Crystal	Space group	System	Theory	Result	experimental value
ZnMg3S3Se	R3m	-	r2SCAN	a-axis lattice constant 3.999 Å; c lattice constant 39.38 Å; ρ_calc 2.864 g/cm³; mean distance to the closest neighbouring atom 2.423 Å; minimum distance from Se to its nearest neighbors 2.515 Å; longest Se bond length in the first coordination shell 2.568 Å	-
RbK2ReO4	I-4	at 5 GPa	r2SCAN	a-axis lattice constant 6.203 Å; c lattice constant 7.108 Å; ρ_calc 5.026 g/cm³; mean distance to the closest neighbouring atom 2.129 Å; minimum distance from K to its nearest neighbors 2.609 Å; longest K bond length in the first coordination shell 2.618 Å	-
Cs2NaTlF6	Fm-3m	-	r2SCAN	a-axis lattice constant 8.992 Å; ρ_calc 5.547 g/cm³; mean distance to the closest neighbouring atom 2.393 Å	a = 8.995 Å (quoted from Schneider and Hoppe's 1970 synthesis paper)
BaFI	P-6m2	-	r2SCAN	a-axis lattice constant 4.487 Å; c lattice constant 5.208 Å; ρ_calc 5.181 g/cm³; mean distance to the closest neighbouring atom 2.951 Å	BaFI (P4/nmm): density = 5.45 g/cm³ (Eu-doped)
Hf2W2N3	Imm2	-	r2SCAN	a-axis lattice constant 4.370 Å; cell parameter along the b axis 4.409 Å; c lattice constant 8.689 Å; ρ_calc 15.21 g/cm³; mean distance to the closest neighbouring atom 2.170 Å	-
V8Au	I4/mmm	+2% biaxial strain parallel to (001)	r2SCAN	a-axis lattice constant 9.101 Å; c lattice constant 3.025 Å; ρ_calc 8.011 g/cm³; mean distance to the closest neighbouring atom 2.545 Å; minimum distance from V to its nearest neighbors 2.452 Å; longest V bond length in the first coordination shell 3.186 Å	-
ScCuS2	R3m	-	r2SCAN	a-axis lattice constant 3.695 Å; c lattice constant 18.80 Å; ρ_calc 3.868 g/cm³; mean distance to the closest neighbouring atom 2.338 Å	-
AgCu2SbTe4	I-42m	at 2 GPa	r2SCAN	a-axis lattice constant 6.145 Å; c lattice constant 12.07 Å; ρ_calc 6.320 g/cm³; mean distance to the closest neighbouring atom 2.593 Å; minimum distance from Te to its nearest neighbors 2.535 Å; longest Te bond length in the first coordination shell 2.792 Å	-